First-principles data

[DFT (PBEsol)] NaO2Br (C2/c, No. 15): transverse acoustic velocity vT in polycrystalline form = 1.911 km s⁻¹, Debye temperature from elastic wave velocities = 254.7 K
[HSE06+D3(BJ)] C13H16Ru (P-1, No. 2) (remark: doubtful: the cell isn't fully relaxed): volume per atom = 8 A^3/atom; vs experiment: volume = 8.54 Å³/atom (100 K, diffraction)
[TASK] Ti4Rh4Sb3As (P-43m): computed lowest direct bandgap = 1.014 eV
[DFT (PBEsol)] La2Ni4PdSi3 (P-4m2): volume per atom = 16 A^3/atom
[DFT (PBEsol)] Ta3TiC2Ge2 (P3m1, No. 156): elastic constant C33 = 305.7 GPa, elastic constant C44 = 169.7 GPa, Voigt-Reuss-Hill Poisson ratio ν_VRH = 0.298, longitudinal wave velocity of the polycrystalline aggregate = 5.409 km s⁻¹, transverse acoustic velocity vT in polycrystalline form = 2.904 km s⁻¹, Debye temperature from elastic wave velocities = 403.4 K
[MACE-MPA-0 (machine-learned potential)] RhCoNi2Pt2 (Cm, No. 8): VRH shear modulus G = 76.46 GPa, Young's modulus E in the Hill approximation = 205.4 GPa, Voigt-Reuss-Hill Poisson ratio ν_VRH = 0.343, longitudinal wave velocity of the polycrystalline aggregate = 4.808 km s⁻¹, transverse acoustic velocity vT in polycrystalline form = 2.348 km s⁻¹, Debye temperature from elastic wave velocities = 331.0 K
[DFT (PBEsol)] K2TiWN4 (I-4, No. 82): lowest zone-centre optic mode frequency (negative when imaginary) = 76.51 1/cm, direction-averaged optical dielectric constant = 6.532, static refractive index n(0) averaged over directions = 2.556, extraordinary minus ordinary refractive index = 0.062
[HSE06 hybrid DFT] V4WCr3N4 (Amm2, No. 38): formation enthalpy = -0.5 eV atom⁻¹
[TASK] NpI3 (P63/m) (remark: not the ground state): maximum atom-resolved spin moment = 4.079 μB
[DFT (PBEsol)] K2Cd (P6/mmm): formation enthalpy = 0.1 eV atom⁻¹
[LDA (VWN)] Sc5CoGa4 (P4/mmm, No. 123), -3% (001) biaxial strain, out-of-plane dimension fixed: magnetic moment per atom = 0.0 μB/atom
[vdW-DF-cx] YLuTa2N4O2 (Fmm2) (remark: doubtful: it includes the strain energy of another functional's geometry): formation enthalpy = -2.2 eV atom⁻¹
[DFT (PBEsol)] Nb2ZrTaW4Si4 (Amm2, No. 38): formation enthalpy = -0.4 eV atom⁻¹
[r2SCAN meta-GGA] NiAgAl2 (Imm2, No. 44): volume per atom = 14 A^3/atom
[r2SCAN meta-GGA] ZnS (P3m1): a-axis lattice constant = 3.809 Å, c lattice constant = 31.11 Å, crystal density = 4.138 g/cm3, ⟨dNN⟩ = 2.333 Å, smallest first-neighbour distance of sulfur = 2.332 Å, maximum distance from S to its first-shell neighbors = 2.338 Å; vs experiment: ZnS (phase not stated): density = 4 g/cm³
[r2SCANh] RbNa2AgO2 (I4/mmm, No. 139): computed lowest direct bandgap = 3.415 eV